Calculated properties

compound & space group & case & method & remark & result & experiment \\
\hline
Ga1 Pt1 Zr1 & P6_3/mmc & ε_[11-20] = +1.5%, uniaxial & SOGGA & without LO-TO splitting & highest zone-center phonon 269 cm⁻¹ & - \\
ordered V2Te0.75Se0.25 & I4mm & - & rVV10 & - & bulk modulus 64 GPa & - \\
CdI2-type titanium(IV) telluride & - & shear strain of +4.5% between the [1-100] and [11-20] directions & HSE06+D3(BJ) & - & lowest optical phonon at the zone centre (negative if imaginary) 111.6 cm⁻¹ & - \\
Li3TaO4 & C2/m & -2% biaxial strain in the (001) plane & PBEsol & - & calculated band gap 2.3 eV & unstrained Li3TaO4 (alloy, Fm-3m): band gap 4.65 eV \\
LiNbO3-type zinc metatitanate & - & ε_[1-100] = -1.6%, uniaxial & r2SCAN & - & volume 10 Å³ per atom & - \\
Bi1 O6 Sb1 Sr2 & R-3 & - & HSE06 & - & calculated smallest direct gap 4.140 eV & - \\
M'-YTaO4 & P2/c & -2% biaxial strain in the (100) plane & r2SCAN & - & lowest optical phonon at the zone centre (negative if imaginary) 125.7 cm⁻¹; mean electronic relative permittivity 4.352; long-wavelength refractive index (mean over directions) 2.086 & - \\
HfZrO4 & Pc & +0.5% biaxial strain in the (001) plane & r2SCAN & - & energy relative to the unstrained cell 0.796 meV/atom; mean in-plane stress, positive in tension 2.252 GPa & - \\